triclinic Mg12C15H16I8Br16 in P1 was studied in r²SCAN, where its volume equals 20.0 Å³ per atom.
Within r²SCAN, TlCa2Mo2ReO12 in C2/c is found to have a volume of 14.4 Å³ per atom.
Within r²SCAN, trigonal SrRuO3 in P321 is found to have a volume of 14.2 Å³ per atom. When SrRuO3 (Pnma) is measured, the volume is 12.08 Å³/atom (diffraction).
cubic NiRh2O4 in Fd-3m was studied in r²SCAN+U, where its volume equals 11.0 Å³ per atom.
Within r²SCAN+U, CsTlW2O8 in P-3 is found to have a volume of 20.1 Å³ per atom.
Within r²SCAN, Cs3Bi7O9Te3 in P63cm is found to have a volume of 32.7 Å³ per atom.
Hf2Ru4SnSi in P4/mmm was studied in r²SCAN, where its volume equals 15.5 Å³ per atom.
Pd5Ge3 in C2/c was studied in r²SCAN, where its volume equals 15.5 Å³ per atom.